First-principles data

crystal, symmetry, case, method, result, measured
Sr2FeO4, "I4/mmm, #139", moments aligned in the same direction, DFT-PBEsol, DOS within ~0.4 eV of EF 0.379 states/eV per atom; degree of spin polarisation around EF -63.41 %; largest local spin magnetic moment μ_spin 2.609 μ_B, "Sr2FeO4 (I4/mmm): ordered moment = 3.5 μB (for Fe, the largest in a cycloid that falls to 1.9 μB, at 1.8 K, by neutron diffraction, on a powder)"
VSn4S6Se4, "P3m1, #156", -, rVV10, DOS within ~0.4 eV of EF 0.281 states/eV per atom; degree of spin polarisation around EF 61.46 %; largest local spin magnetic moment μ_spin 1.382 μ_B, -
InSbTe3, "Cm, #8", -, vdW-DF2, DOS within ~0.4 eV of EF 0.226 states/eV per atom, -
Y5Ti3N8, R-3m, C2/m order with 50% unlike pairs, DFT-HSE06, DOS within ~0.4 eV of EF 0.227 states/eV per atom; E − E(R-3m ordering) 0.000 meV/atom, -